First-principles data

VHf3P4 (P3m1, #156); HISS; N(E) within ~0.2 eV of EF 0.247 states/eV per atom; DOS spin polarization near EF -18.14 %
PtCs2I2Br2 (Pmm2, #25); HSE; computed E_gap 2.79 eV
YCaSi2 (Amm2, #38); GGA-PBEsol (remark: without LO-TO splitting); highest optical phonon frequency at Γ 368 cm^-1
HgLiCsF6 (P312, #149); MS0; cell volume per atom 18.7 Å³/atom
LaFAt2 (R3m, #160); HISS; computed E_gap 3.36 eV
AlIn3As4 (Pm, #6), in the In3AlSb4 lattice; GGA-PBEsol; computed E_gap 0.00 eV
Cu2Sb-type manganese aluminum germanide, [001] axis strained uniaxially by -2%; PBEsol+SOC; N(E) within ~0.2 eV of EF 0.532 states/eV per atom; highest spin moment of any atom 2.027 Bohr magnetons; magnitude of the largest atomic orbital magnetic moment 0.023 Bohr magnetons [experiment: unstrained MnAlGe (Cu2Sb type, P4/nmm): ordered moment = 1.7 μB (for Mn, M(I) site)]
PbHgSSe (P63mc, #186); N12-SX; computed minimum direct energy gap 1.312 eV
ZnTa2O6 (Imm2); MACE-MPA-0 (machine-learned potential); isotropic shear modulus μ (Hill approximation) 70.66 GPa; Young's modulus E in the Hill approximation 186.4 GPa; polycrystalline Poisson's ratio ν (Hill average) 0.319; aggregate compressional wave velocity VP 5.855 km/s; polycrystalline transverse sound velocity 3.021 km/s; θD from elastic constants 434.2 K
VZnN2 (R-3m, #166); GGA-PBEsol; θD from elastic constants 575.4 K
Zr2PdSb3 (P-4m2); optB88-vdW; formation energy per atom -0.60 eV/atom
Co4WMoTi6 (I4/mmm, #139); EAM (force field) (remark: without LO-TO splitting); highest optical phonon frequency at Γ 296 cm^-1
Al2In2NAs3 (P3m1, #156), in the In2Al2NP3 lattice; HSE; lowest zone-center optical phonon frequency (negative if imaginary) 34.83 cm^-1
CuAu-ordered copper indium diselenide, (001) biaxial strain, ε∥ = +3%, ε⊥ = 0; PET-OMAD-S+D3(BJ) (machine-learned potential); energy difference ΔE with respect to the unstrained lattice 17.32 meV atom⁻¹; average in-plane stress (σxx + σyy)/2 (tensile > 0) 3.702 GPa
AuK5I2Br2 (Cm, #8); r²SCAN; electron band mass 0.91 m_0
LiSb3O4F2 (Amm2, #38); r²SCAN; ρ 4.998 g/cm3; mean NN distance 2.130 Å; unit cell dimension a 5.167 Å; lattice constant b 5.175 Å; avg. 1NN shell distance (F site) 3.476 Å
CaRu2Al3 (P4/mmm); HSE; N(E) within ~0.2 eV of EF 0.351 states/eV per atom
1T-PtSe2 (P-3m1); rVV10; cell volume per atom 21.8 Å³/atom [experiment: volume = 20.18 Å³/atom (diffraction)]
Cd2La (P6/mmm, #191); HISS; computed E_gap 0.00 eV
WHfN2 (P-6m2, #187); r²SCAN; cell volume per atom 12.6 Å³/atom
GaCuNiRu (F-43m, #216); HSE; formation energy per atom -0.11 eV/atom
Pb2Ge3 (C2/m, #12); PET-OMAD-S (machine-learned potential) (remark: without LO-TO splitting); highest optical phonon frequency at Γ 245 cm^-1
ZnLa2Ca (P4/mmm, #123); HISS; N(E) within ~0.4 eV of EF 0.725 states/eV per atom
K2RbFrOBr2 (I4mm, #107), in the FrRbK2OI2 lattice; SCAN+rVV10; computed E_gap 1.25 eV
HfLiCsBr4Cl2 (C2, #5); AM05 (remark: doubtful); electron band mass 2.84 m_0
Zn3S2Te (I-4m2, #119); GGA-PBEsol (remark: without LO-TO splitting); highest optical phonon frequency at Γ 304 cm^-1
Al2Ga2B3Sb7 (I-4m2, #119); PET-OMAD-S (machine-learned potential); isotropic shear modulus μ (Hill approximation) 35.60 GPa; Young's modulus E in the Hill approximation 90.71 GPa; elastic stiffness coefficient c11 119.0 GPa; elastic stiffness coefficient c12 29.89 GPa; elastic stiffness coefficient c13 49.29 GPa; elastic stiffness coefficient c33 107.9 GPa
Ba3MgO4 (R-3c); GGA-PBEsol; computed E_gap 2.01 eV
Cd3Be2SeS4 (Cm, #8); PET-MAD-S 1.6 (machine-learned potential); cell volume per atom 20.9 Å³/atom
LuSi2NbO8 (I-4, #82); HSE; computed minimum direct energy gap 4.319 eV
Cu2SrSiS4 (I-42m, #121), (001) in-plane biaxial strain of +1.2%; SevenNet-0 (machine-learned potential) (remark: without LO-TO splitting); highest optical phonon frequency at Γ 461 cm^-1
Cd2MgF6 (P-31m, #162); GGA-PBEsol; elastic stiffness coefficient c13 69.50 GPa; elastic stiffness coefficient c33 86.76 GPa; elastic stiffness coefficient c44 43.00 GPa; polycrystalline Poisson's ratio ν (Hill average) 0.338; aggregate compressional wave velocity VP 4.983 km/s; polycrystalline transverse sound velocity 2.466 km/s